## Ag₂CuAl (P4/mmm)
DFT-r2SCAN results
DOS within ~0.4 eV of EF: 0.277 states/eV per atom
Γ-point frequency of the computational cell's topmost phonon branch: 263.1 cm⁻¹

## V₈Pd (I4/mmm)
MACE-MPA-0 (machine-learned potential) results
remark: without LO-TO splitting
ω_max(Γ): 264 cm⁻¹

## CaZn5S4Se2 (P3m1)
MACE-MPA-0+D3(BJ) (machine-learned potential) results
enthalpy of formation: -0.92 eV atom⁻¹

## Na₂InAlSe₃S (P1)
DFT-r2SCAN results
CBM effective mass: 0.28 mₑ

## MgCaScIn (F4̄3m)
AM05 results
remark: without LO-TO splitting
ω_max(Γ): 231 cm⁻¹

## VCo₃ (Pm3̄m)
DFT-r2SCAN results
V/N: 10.5 A^3/atom
expt.: VCo3 (P6/mmm): volume 11.21 Å³/atom (diffraction)

## Zr2Ta2SiGe (Imma), +1% biaxial strain in the (001) plane
r2SCAN+SOC results
V/N: 18.7 A^3/atom

## Mn₃FeRh₂ (P4/mmm)
DFT-PBEsol results
bulk modulus B: 215 GPa

## A15 W, -2.4% biaxial strain in the (110) plane
DFT-PBEsol results
V/N: 15.5 A^3/atom
expt.: unstrained W (Pm-3n): volume 16.42 Å³/atom (diffraction)

## K2ScSbTeS3 (Pm)
r2SCAN+rVV10 results
remark: doubtful
hole effective mass mh* harmonically averaged over directions: 0.463 mₑ

## SrPbCl₄ (R3̄m), 1 + 1 superlattice
DFT (LDA) results
remark: doubtful: it includes the strain energy of another functional's geometry
enthalpy of formation: -2.03 eV atom⁻¹

## AlSnSe2 (I4/mcm)
DFT-PBEsol results
enthalpy of formation: -0.59 eV atom⁻¹

## RaCd2P2 (P-3m1)
MGGAC results
CBM effective mass: 0.14 mₑ

## Ba₂SnSbO₆ (Fm3̄m)
DFT-PBEsol results
softest optical mode frequency at q = 0 (negative if unstable): -30.93 cm⁻¹

## Ag₃TiF₇ (R3m)
LDA+U results
theoretical energy band gap: 1.29 eV

## TiS (P6̄m2)
DFT-r2SCAN results
unit cell dimension a: 3.266 Å
length of lattice vector c: 3.211 Å
density: 4.473 g/cm^3
nearest-neighbor distance averaged over all atoms: 2.477 Å
shortest S–neighbor distance in the first coordination shell: 2.477 Å
distance from sulfur to the furthest atom in its first coordination sphere: 2.477 Å
expt.: a = 3.287, c = 3.21 Å (powder); TiS (hexagonal, P63/mmc): density 4.46 g/cm³ (theoretical density)

## Sc₂HfInC (P4/mmm), +1.5% uniaxial strain along [110]
DFT-r2SCAN results
softest optical mode frequency at q = 0 (negative if unstable): 116.0 cm⁻¹

## Nb₃Au (Pm3̄n)
DFT-r2SCAN results
νH: 0.347
speed of sound (longitudinal, polycrystalline): 5.033 km/s
transverse acoustic velocity vT in polycrystalline form: 2.435 km/s
Debye temperature from elastic constants: 312.6 K
expt.: Debye temperature 280 K (A15, calorimetric)

## vacancy-ordered double perovskite Cs₂HfCl₆
HISS results
softest optical mode frequency at q = 0 (negative if unstable): 37.69 cm⁻¹

## Sc₃ZnGa₂ (P4/mmm)
DFT-r2SCAN results
phonon contribution to the basal-plane electrical resistivity at 300 K: 20.46 μΩ cm
phonon-induced electrical resistivity in the c direction at 300 K: 37.38 μΩ cm
EPC constant λ: 0.176
mean free path of electrons at 300 K: 9.220 nm

## LuScGe₂O₇ (C2)
SevenNet-0+D3(BJ) (machine-learned potential) results
bulk modulus B: 133 GPa

## MnP-type PtSi, -1.5% biaxial strain in the (100) plane
DFT-PBEsol results
distance from platinum to the furthest atom in its first coordination sphere: 2.915 Å
strain along the (100) plane normal: 1.538 %

## Tl₂WCl₆ (Fm3̄m)
MS2 results
DOS within ~0.2 eV of EF: 1.206 states/eV per atom

## IrPtNi2Ge2 (P4mm)
DFT-PBEsol results
V/N: 13.2 A^3/atom